[r2SCAN+D3(BJ)] C9H6CrO3 (benchrotrene) [P21/m, No. 11]: theoretical smallest direct gap = 3.413 eV
[PBEsol] HfZr3Co4Pt4In4 [P-43m, No. 215], up-up-down-down spin configuration: mean distance to the nearest neighbour = 2.766 Å
[OFR2] LaCrC2 (lanthanum chromium carbide) [Amm2, No. 38], 8 GPa: volume = 13.7 Å³ per atom
[vdW-DF-C09] Pt3CuSn6 intermetallic [R-3m, No. 166] (remark: doubtful: it includes the strain energy of another functional's geometry): formation energy = -0.33 eV per atom
[SCAN] Ti6MoWFe4 intermetallic [I4/mmm, No. 139] (remark: doubtful: it includes the strain energy of another functional's geometry): formation energy = -0.22 eV per atom
[LDA (VWN)] PtNi2In4 intermetallic [R-3m, No. 166]: density of states within about 0.2 eV of the Fermi level = 0.553 states/eV per atom
[PET-OMat-S (machine-learned potential)] Ag2SiS3 [Cc, No. 9]: bulk modulus = 52 GPa
[SCAN] Ga4TeS3 [Pm, No. 6], +1.12% shear, axes [100] and [010]: theoretical smallest direct gap = 1.464 eV
[PBEsol] Ca4MgCdP2As2 [Cm, No. 8], (001) in-plane biaxial strain of +1%: mean electron effective mass = 0.35 electron masses
[MACE-MPA-0 (machine-learned potential)] TiNi6Bi [P4/mmm]: lowest optical phonon at the zone centre (negative if imaginary) = 83.77 cm⁻¹
[TPSS] PtCu6Pb intermetallic [P-6m2, No. 187] (remark: doubtful: it includes the strain energy of another functional's geometry): formation energy = 0.05 eV per atom
[PBEsol] PtGe2 (platinum digermanide) [Pnnm, No. 58]: volume = 17.4 Å³ per atom [expt.: volume 17.39 Å³/atom (diffraction)]
[PBEsol] PtO [P63mc]: volume = 12.0 Å³ per atom [expt.: PtO (P42/mmc): volume 12.34 Å³/atom (diffraction)]
[rSCAN] Al2Si2O7 [Fd-3m, No. 227]: hole mass (harmonic mean over directions) = 1.447 m_e
[r2SCAN] Pd4Ag2AlZn intermetallic [P4/mmm, No. 123]: formation energy = -0.51 eV per atom
[HSE06] BaGeBr6 [Fm-3m, No. 225]: theoretical smallest direct gap = 1.802 eV
[PBEsol+DMFT] BaMg2LaMn [P4/mmm]: largest lasting moment of a d shell in the paramagnet = 2.201 μB, largest instantaneous moment of a d shell = 2.708 μB
[PBEsol] K2Li2HfTe4 (potassium lithium hafnium telluride) [C2/m, No. 12]: theoretical band gap = 0.32 eV
[PBEsol] weberite-type La3TaO7 [Cmcm, No. 63]: hole mass (harmonic mean over directions) = 2.106 m_e
[PBEsol] Co2NiCu2 intermetallic [R-3m, No. 166]: lattice constant a = 2.465 Å, lattice constant c = 30.65 Å, density = 9.376 g/cm³, mean distance to the nearest neighbour = 2.450 Å
[MS-PBEl] SrMg2Ag2 [I4/mmm]: density of states within about 0.2 eV of the Fermi level = 0.513 states/eV per atom
[LDA] BaCaAg2As2 (barium calcium silver arsenide) [P-3m1, No. 164] (remark: doubtful: it includes the strain energy of another functional's geometry): formation energy = -0.85 eV per atom
[PBEsol] WMoSi3C5 [R3m, No. 160], -4.5% biaxial strain in (0001), no Poisson relaxation: density of states within about 0.2 eV of the Fermi level = 0.412 states/eV per atom, energy relative to the unstrained cell = 86.68 meV/atom, mean in-plane stress, positive in tension = -29.39 GPa
[SevenNet-l3i5+D3(BJ) (machine-learned potential)] AgCdInSe3 [Cc]: volume = 28.1 Å³ per atom
[HSE06+D3] Ag2BiSbS2Cl4 [Amm2]: onset of strong absorption (10 per μm) = 3.372 eV, reflectance at 589 nm = 19.55 %, refractive index at 589 nm = 2.585, extinction coefficient at 589 nm = 0.014, refractive index at 193 nm = 1.859, extinction coefficient at 193 nm = 1.718
[r2SCAN] NiAl4 intermetallic [I4/m, No. 87], (001) in-plane biaxial strain of +2.4%: density of states within about 0.2 eV of the Fermi level = 0.405 states/eV per atom, energy relative to the unstrained cell = 8.612 meV/atom, mean in-plane stress, positive in tension = 3.710 GPa
[MACE-MPA-0 (machine-learned potential)] PbCaSn2O6 (lead calcium tin oxide) [P4/mmm, No. 123]: lowest optical phonon at the zone centre (negative if imaginary) = -195.7 cm⁻¹
[PBEsol] beta-beryllium monoxide, uniaxial ε_[100] = -3%, ε_⊥ = 0: hole mass (harmonic mean over directions) = 2.218 m_e, energy relative to the unstrained cell = 7.265 meV/atom, uniaxial stress, positive in tension = -10.01 GPa
[PET-OMat-S (machine-learned potential)] V9Mo4 [R-3m] (remark: without LO-TO splitting): highest zone-center phonon frequency = 402 cm⁻¹
[AM05] Ge9C [I-4, No. 82]: formation energy = 0.18 eV per atom
[vdW-DF-C09] V2Pb [I4/mmm], on the lattice of V2Sn: theoretical band gap = 0.00 eV
[PBEsol] Ta2TiNb3C6 (tantalum titanium niobium carbide) [P3m1, No. 156]: volume = 13.6 Å³ per atom